DFT results

WC-type RuB was studied in HSE12s, where its computed band-gap energy equals 0.0 eV.
YZr8 in P6/mmm was studied in r²SCAN+SOC, where its DOS near EF (about ±0.2 eV) equals 0.656 states/eV per atom.
Within r²SCAN, Zr6GaSi in P-6m2 is found to have a DOS near EF (about ±0.2 eV) of 0.571 states/eV per atom.
Within HSE06, Mg3S2Se in No. 8 is found to have a total-energy difference E − E(ordered Cc) of 2.563 meV/atom.
Within LDA, L10 FeNi (+2.25% shear, axes [100] and [001]) is found to have a net spin moment of 1.5 μB/atom. In experiments on unstrained Fe0.5Ni0.5 (alloy, Fm-3m), the saturation moment per atom is 1.65 μB (magnetisation).
Within HSE06, CdPbSn2Se4 in No. 65 is found to have a computed band-gap energy of 0.0 eV.
InCuSe2 in No. 166 was studied in PBEsol, where its DOS near EF (about ±0.4 eV) equals 0.441 states/eV per atom.
GaInAu2Te4 in No. 121 was studied in PBEsol, where its DOS near EF (about ±0.2 eV) equals 0.083 states/eV per atom.